DFT results

- As1 S1 Sc3 (space group Pnma, orthorhombic): r²SCAN net spin moment 0.00 μ_B/atom
- N2 Pa1 Sb1 U1 (space group I4mm, tetragonal): r²SCAN net spin moment 0.40 μ_B/atom
- Cr1 Fe2 Ni1 (space group Cmm2, orthorhombic): r²SCAN net spin moment 1.33 μ_B/atom
- Al2 Co1 Cu1 Rh2 Ti2 (space group P-4m2, tetragonal): r²SCAN net spin moment 0.00 μ_B/atom
- Au4 La3 Y3 (space group Amm2, orthorhombic): r²SCAN net spin moment 0.04 μ_B/atom
- Fe4 Hf1 Zr3 (space group P4/mmm, tetragonal): r²SCAN net spin moment 0.00 μ_B/atom
- Cl7 Cu2 Sn2 (space group C2/m, monoclinic): r2SCAN+rVV10 net spin moment 0.00 μ_B/atom
- Co4 Ge5 (space group P-4c2, tetragonal): r²SCAN net spin moment 0.00 μ_B/atom
- Cl2 S2 U1 (space group C2/m, monoclinic): r2SCAN+rVV10 net spin moment 0.00 μ_B/atom
- CaPtNpO6 (space group P-31c): r²SCAN net spin moment 0.11 μ_B/atom
- LuCoSn (space group Pnma): r²SCAN net spin moment 0.00 μ_B/atom
- BaMo3(BO3)4 (space group C2): r2SCAN+U net spin moment 0.00 μ_B/atom
- In2 Ta1 Ti5 (space group I4/mmm, tetragonal): r²SCAN net spin moment 0.00 μ_B/atom
- Fe3 Pd6 Pt1 (space group P2$_{1}$/m, monoclinic): r²SCAN net spin moment 1.23 μ_B/atom
- SrYMnSe4 (space group P21/m): r2SCAN+rVV10 net spin moment 0.00 μ_B/atom
- Fe2 Rh9 Ru1 (space group P4/mmm, tetragonal): r²SCAN net spin moment 0.00 μ_B/atom
- Ga1 Mg1 Mo1 O4 (space group Imma, orthorhombic): r2SCAN+U net spin moment 0.00 μ_B/atom
- Cu4 Ni1 (space group I4/mmm, tetragonal): r²SCAN net spin moment 0.01 μ_B/atom
- Ni1 Pt1 (space group C2/m, monoclinic): r²SCAN net spin moment 0.62 μ_B/atom [observed: Ni0.5Pt0.5 (alloy, Fm-3m): saturation moment per atom = 0.22 μB (average moment per atom)]
- Co2 Ir1 Pt1 (space group R-3m, rhombohedral): r²SCAN net spin moment 1.22 μ_B/atom
- Ir1 Ni4 Ti1 (space group C2/m, monoclinic): r²SCAN net spin moment 0.10 μ_B/atom
- Mn2 Ta1 Ti2 (space group Cmcm, orthorhombic): r²SCAN net spin moment 0.05 μ_B/atom
- F1 Np1 S2 Tl1 (space group P2$_{1}$/m, monoclinic): r2SCAN+rVV10 net spin moment 0.60 μ_B/atom
- Ir1 K3 O4 (space group I4/mmm, tetragonal): r²SCAN net spin moment 0.25 μ_B/atom